GGA-PBEsol predicts that defect chalcopyrite HgAl2Se4 (space group I-4) has a V/N of 25.3 Å³/atom. In experiments on it, the volume is 24.99 Å³/atom (diffraction).
GGA-PBEsol gives rock-salt barium sulfide a V/N of 31.7 Å³/atom. As measured, it has a volume of 32.58 Å³/atom (diffraction).
PET-OMAD-S (machine-learned potential) gives PbTiO3 (space group P4mm) a V/N of 12.6 Å³/atom. When PbTiO3 (P4mm) is measured, the volume is 12.67 Å³/atom (158 K, diffraction).
PET-MAD-S 1.6 (machine-learned potential) gives LaHg2 (space group P6/mmm) a V/N of 26.5 Å³/atom. Experimentally, it has a volume of 25.83 Å³/atom (diffraction).